Simulation summary

Within r²SCAN, ZnCs2CdF6 (P4/mmm) (at 3 GPa) is found to have a computed band gap Eg of 4.29 eV.

Within DFT-LDA, Pb2LaBiO6 (C2/m) is found to have a computed band gap Eg of 1.48 eV.

RuCuAl3 (I4mm) ([110]–[001] shear strain: +6.75%) was studied in r2SCAN-L, where its computed band gap Eg equals 0.00 eV.

Within BEEF-vdW, Pb2Hg2SeTe3 (R-3m) is found to have a computed band gap Eg of 0.00 eV.

Within DD-RSH-CAM, C9H6CrO3 (P21/m) (under an applied pressure of 2 GPa) is found to have a computed band gap Eg of 5.84 eV.

SrSn3Ti4O12 (Amm2) was studied in HSE, where its computed band gap Eg equals 2.37 eV.

NbPdTe4 (Cm) was studied in rev-vdW-DF2, where its computed band gap Eg equals 0.00 eV.

Sn7SSe5Te (R3m) was studied in GGA-PBEsol (remark: doubtful: the cells may differ in a second way, such as a distortion that only some of them made, so their differences needn't come from the stated change), where its computed band gap Eg equals 0.26 eV.

Within HSE, Ag2GeS3 (Cmc21) (-3.6% [010] uniaxial strain) is found to have a computed band gap Eg of 1.74 eV. In the lab, unstrained Ag2GeS3 (Cmc21) shows a band gap of 2.04 eV (powder, UV-vis diffuse reflectance).

Within GGA-PBEsol, Ca2CdCuO4 (Cmmm) is found to have a computed band gap Eg of 0.00 eV.

Within GGA-PBEsol, WAu4 (R-3m) is found to have a computed band gap Eg of 0.00 eV.

Within DFT-LDA, ScInPbCl6 (P312) (same cell size and shape as ScInPbBr6) is found to have a computed band gap Eg of 3.25 eV.

W3FeS4 (P-1) was studied in HSE, where its computed band gap Eg equals 0.81 eV.

Within SOGGA11-X, InCdGaF6 (P312) is found to have a computed band gap Eg of 5.07 eV.

Within HSE, NaAc2RuSe6 (Fm-3m) (remark: not the ground state) is found to have a computed band gap Eg of 0.00 eV.

Within r²SCAN, MoPt3Cu2 (P4/mmm) (biaxially strained by -0.5% in the (001) plane) is found to have a computed band gap Eg of 0.00 eV.